First-principles data

Within PBEsol+SOC, Bi2AsSeS (space group C2/m) (remark: doubtful: it includes the strain energy of another functional's geometry) is found to have an energy of mixing from Bi2AsS2 and Bi2AsSe2 in the C2/m structure of 0.208 meV/atom. Within DFT-PBEsol, rhombohedral RhLiSe₂ (space group R3m, No. 160) (remark: without LO-TO splitting) is found to have a top optical phonon of 394 cm⁻¹. trigonal ordered PtSi₀.₅Ge₁.₅ (space group P3m1, No. 156) was studied in MS0, where its energy of formation equals -0.08 eV per atom. Within WC, monoclinic MgSrBaB₂S₆ (space group Cm, No. 8) is found to have a volume of 21.3 Å³ per atom. monoclinic CdAgCuSiS₂Te₂ (space group C2, No. 5) was studied in PET-OMAD-S (machine-learned potential), where its volume equals 24.2 Å³ per atom. Within r2SCAN+D3(BJ), orthorhombic Pd₃K₂Se₄ (space group Fmmm, No. 69) (remark: doubtful) is found to have a mean electronic relative permittivity of 7.834 and a long-wavelength refractive index (mean over directions) of 2.799. rhombohedral Ta₄Ti (space group R3̄m, No. 166) ((0001) plane strained biaxially by -1.2%) was studied in HISS, where its computed band gap equals 0.00 eV. Within MACE-MPA-0 (machine-learned potential), orthorhombic Zn₃S₂Se (space group Immm, No. 71) is found to have an energy of formation of -0.47 eV per atom. Within hybrid DFT (HSE06), monoclinic Al₃GaN₂P₂ (space group Pm, No. 6) (+1.5% uniaxial strain parallel to [001]) is found to have a computed smallest direct gap of 1.558 eV. rhombohedral ordered Sn₀.₈Ge₀.₂Te (space group R3̄m, No. 166) was studied in GAM (remark: without LO-TO splitting), where its top optical phonon equals 120 cm⁻¹. CuAu-ordered GaAlN2 (space group P-4m2) (at 7.5 GPa) was studied in PBEsol on HSE06 bands with spin–orbit coupling, where its electron mobility at 300 K (mean over directions) equals 761.8 cm²/(V s), its electron mobility at 300 K (in the basal plane) equals 843.4 cm²/(V s), its electron mobility at 300 K (along c) equals 598.6 cm²/(V s), its hole mobility at 300 K (mean over directions) equals 71.89 cm²/(V s), its hole mobility at 300 K (in the basal plane) equals 75.81 cm²/(V s) and its hole mobility at 300 K (along c) equals 64.03 cm²/(V s). Measurements on Al0.5Ga0.5N (alloy, P63mc) find an electron mobility of 33.6 cm²/(V s) (film, doped, 1.4e+18 carriers per cm³, 295 K, Hall mobility, van der Pauw Hall effect) and an electron mobility of 74 cm²/(V s) (film, 4.4e+18 carriers per cm³, n-type, Si-In co-doped). Measurements on Al0.5Ga0.5N (alloy, wurtzite, P63mc) find a hole mobility of 2.7 cm²/(V s) (film, 2.2e+17 carriers per cm³, p-type, Mg-doped, on AlN/sapphire template). Sr2AuSb (space group Fm-3m) was studied in SOGGA, where its volume equals 29.0 Å³ per atom. Within r2SCAN+D3(BJ), trigonal ordered ZrS₁.₅Se₀.₅ (space group P3̄m1, No. 164) (remark: without LO-TO splitting) is found to have a top optical phonon of 324 cm⁻¹. Within DFT (r2SCAN), rhombohedral Al₃GaBP₅ (space group R3m, No. 160) ((0001) plane strained biaxially by +1%) is found to have a lattice constant a of 3.787 Å, a lattice constant c of 46.03 Å, a density of 2.756 g/cm³, a mean distance to the nearest neighbour of 2.256 Å, a shortest distance from P to its first shell of neighbours of 1.956 Å and a longest distance from P to its first shell of neighbours of 2.371 Å. hexagonal ordered Ba₀.₅Sr₀.₅ (space group P6₃/mmc, No. 194) was studied in DFT (r2SCAN) (remark: doubtful: two programs disagree under PBEsol), where its electron-phonon coupling constant λ equals 0.199. SrBiSbSnO6 (space group R3) was studied in DFT (r2SCAN), where its energy of formation equals -1.76 eV per atom. tetragonal AuAg₂MnS₄ (space group I4̄2m, No. 121) was studied in r2SCAN+rVV10, where its volume equals 21.2 Å³ per atom. Within MN12-SX, HZnOF (space group Pnma) (+4.5% shear strain between [100] and [010]) is found to have a computed band gap of 4.59 eV. Experiment gives unstrained HZnOF (Pna21) an optical gap of 3.6 eV (298 K, direct transition assumed, UV-Vis Tauc plot). Within hybrid DFT (HSE06), monoclinic SnPb₂CaTe₄ (space group P2/m, No. 10) (+2.4% uniaxial strain parallel to [001]) is found to have a lowest optical phonon at the zone centre (negative if imaginary) of -30.33 cm⁻¹. tetragonal CuCoHfSi₂ (space group I4̄m2, No. 119) (lattice fixed to that of HfRhCuSi₂) was studied in DFT-PBEsol, where its density of states within about 0.2 eV of the Fermi level equals 0.686 states/eV per atom. tetragonal Ga₂InYN₄ (space group I4̄, No. 82) ((001) plane strained biaxially by -3.6%) was studied in DFT-PBEsol (remark: without LO-TO splitting), where its top optical phonon equals 644 cm⁻¹. orthorhombic SbO₂At (space group Cmcm, No. 63) was studied in HSE12s, where its computed band gap equals 0.00 eV. orthorhombic InAl₇Cu₂Ag₂ (space group Fmm2, No. 42) was studied in rev-vdW-DF2 (remark: doubtful: it includes the strain energy of another functional's geometry), where its energy of mixing from AgCuIn4 and AgCuAl4 in the P4/mmm structure equals 26.24 meV/atom. monoclinic MgBaPO₄F (space group C2/c, No. 15) was studied in hybrid DFT (HSE06), where its volume equals 13.4 Å³ per atom.